Computed values

We ran SevenNet-0 (machine-learned potential) on monoclinic Na3Ag2AuF6 [C2/m] (+1.6% equibiaxial strain in (001)) and found that its E(ε) − E(0) is 0.909 meV atom⁻¹ and its mean in-plane stress (negative in compression) is 0.498 GPa. We ran SCAN on tetragonal NaAgGa2Te4 [I-4] and found that its volume per atom is 32 Å3/atom. We ran HSE06 on monoclinic Ge5S4Te [C2/m] (remark: doubtful) and found that its harmonic average of the effective mass of holes over crystal directions is 0.062 m_0. When orthorhombic KNa2CdH5 [Immm] is calculated with r2SCAN+D4, the low-frequency dielectric constant is 14. When tetragonal HfZrPt4Ni2 [I4/mmm] is calculated with LAK, the D(E) averaged from about 0.4 eV below to about 0.4 eV above EF is 0.286 states/eV per atom. As measured, CsLiSO4 (Pnma) has a volume of 16.25 Å³/atom (diffraction). When CsLiSO4 [F-43m] is calculated with PBEsol+D3(BJ), the volume per atom is 16 Å3/atom. When tetragonal Mn2FeZn [P4/mmm] is calculated with r2SCAN (remark: doubtful: the cell isn't fully relaxed), the magnetic moment per atom is 2.3 μ_B/atom. We ran r2SCAN on cubic Gd3GaO [Pm-3m] (remark: not the ground state) and found that its D(E) averaged from about 0.2 eV below to about 0.2 eV above EF is 0.555 states/eV per atom, its DOS spin polarization near EF is 23.21 %, its G_Hill is 29.96 GPa, its VRH-averaged elastic modulus E is 79.77 GPa, its c11 is 132.6 GPa and its c12 is 51.99 GPa.